First-principles data

Task: estimate the hybrid DFT (HSE06) result for LiSr2AgH6 in Fm-3m.
Answer: computed min. direct gap 1.54 eV

Q: What does hybrid DFT (HSE06) give for CaSnO3 in R3c?
A: The computed min. direct gap is 4.16 eV.

Q: What does hybrid DFT (HSE06) give for Cs$_{3}$Pb$_{2}$I$_{3}$Cl$_{4}$ in I4/mmm?
A: The computed min. direct gap is 2.91 eV.

Q: What does hybrid DFT (HSE06) give for Pb$_{2}$(C$_{2}$O$_{4}$)Cl$_{2}$ in C2/m?
A: The computed min. direct gap is 4.38 eV.

Task: estimate the hybrid DFT (HSE06) result for LiBH4 in P42/mnm.
Answer: computed min. direct gap 7.04 eV

Q: What does hybrid DFT (HSE06) give for AgRh(CO$_{3}$)$_{2}$ in P6$_{3}$/m?
A: The computed min. direct gap is 3.56 eV.

Task: estimate the hybrid DFT (HSE06) result for Li2BaSrSb2 in P63/mmc.
Answer: computed min. direct gap 1.37 eV

Q: What does hybrid DFT (HSE06) give for Cd$_{2}$WS$_{4}$Cl$_{2}$ in C222?
A: The computed min. direct gap is 2.31 eV.

Q: What does hybrid DFT (HSE06) give for MgGa2S4 in R-3m?
A: The computed min. direct gap is 2.29 eV.

Q: What does hybrid DFT (HSE06) give for Cu$_{2}$AlBSe$_{4}$ in I$\bar{4}$2m?
A: The computed min. direct gap is 1.70 eV, the calculated density is 5.16 g/cc and the ΔE vs. competing phases is 55 meV atom⁻¹.

Task: estimate the hybrid DFT (HSE06) result for Pb3SnS3I2 in P3m1.
Answer: computed min. direct gap 1.01 eV

Q: What does hybrid DFT (HSE06) give for Pb3O2Br2 in Pnma?
A: The computed min. direct gap is 3.24 eV and the computed fundamental gap including spin–orbit effects is 2.96 eV.

Task: estimate the hybrid DFT (HSE06) result for LiY$_{3}$SiSe$_{6}$S in P2$_{1}$.
Answer: computed min. direct gap 2.85 eV

Q: What does hybrid DFT (HSE06) give for Mg(BH4)2 in P42nm?
A: The computed min. direct gap is 6.70 eV.

Task: estimate the hybrid DFT (HSE06) result for LuAgCdSe$_{3}$ in Imm2.
Answer: computed min. direct gap 1.61 eV

Q: What does hybrid DFT (HSE06) give for YAgO$_{2}$ in P6$_{3}$/mmc?
A: The computed min. direct gap is 3.17 eV, the calculated density is 6.65 g/cc and the ΔE vs. competing phases is 152 meV atom⁻¹.

Task: estimate the hybrid DFT (HSE06) result for KSn$_{2}$I$_{5}$ in I4/mcm.
Answer: computed min. direct gap 2.08 eV

Q: What does hybrid DFT (HSE06) give for Ba$_{2}$ZrS$_{4}$ in I4/mmm?
A: The computed min. direct gap is 1.55 eV and the calculated density is 4.21 g/cc.

Task: estimate the hybrid DFT (HSE06) result for MgTe in P63/mmc.
Answer: computed min. direct gap 1.33 eV
In the lab, MgTe (zincblende, F-43m) shows a band gap of 3.4 eV (direct, low temperature).

Q: What does hybrid DFT (HSE06) give for Li7NbO4F4 in Fmm2?
A: The computed min. direct gap is 3.81 eV and the calculated density is 3.42 g/cc.

Task: estimate the hybrid DFT (HSE06) result for tin diiodide in P$\bar{3}$m1.
Answer: computed min. direct gap 2.33 eV
Experiment gives SnI2 (layered 2H-PbI2 type (1T) monolayer, P-3m1) a band gap of 2.9 eV (monolayer, film, scanning tunnelling spectroscopy).

Q: What does hybrid DFT (HSE06) give for BiPa2SbO8 in I-4m2?
A: The computed min. direct gap is 2.97 eV.

Q: What does hybrid DFT (HSE06) give for strontium metaantimonate in C2/m?
A: The computed min. direct gap is 4.01 eV, the calculated density is 5.25 g/cc and the ΔE vs. competing phases is 137 meV atom⁻¹.

Task: estimate the hybrid DFT (HSE06) result for LiCaBi in Pnma.
Answer: computed min. direct gap 1.10 eV

Task: estimate the hybrid DFT (HSE06) result for LiCa2C3H in P4/mbm.
Answer: computed min. direct gap 2.35 eV

Task: estimate the hybrid DFT (HSE06) result for lithium thioantimonate in Pmn2$_{1}$.
Answer: computed min. direct gap 3.42 eV and computed fundamental gap including spin–orbit effects 3.32 eV

Q: What does hybrid DFT (HSE06) give for TlICl in C2/c?
A: The computed min. direct gap is 2.10 eV.

Task: estimate the hybrid DFT (HSE06) result for chromium sulfur bromide in I4$_{1}$md.
Answer: computed min. direct gap 2.34 eV
In the lab, CrSBr (Pmmn) shows an optical gap of 1.34 eV (295 K, exciton resonance from polarised reflectance).

Q: What does hybrid DFT (HSE06) give for Mg$_{2}$SbI in I$\bar{4}$2d?
A: The computed min. direct gap is 2.44 eV.

Q: What does hybrid DFT (HSE06) give for aluminium hydride in Pm$\bar{3}$m?
A: The computed min. direct gap is 5.23 eV.
Measurements on AlH3 (R-3c) find an optical gap of 3.72 eV (powder, UV-vis diffuse reflectance absorption edge).

Task: estimate the hybrid DFT (HSE06) result for tetragonal antiperovskite lithium hydroxychloride.
Answer: computed min. direct gap 6.97 eV

Task: estimate the DFT (r2SCAN) result for LiZn$_{2}$BO$_{4}$ in Pmn2$_{1}$.
Answer: computed min. direct gap 3.64 eV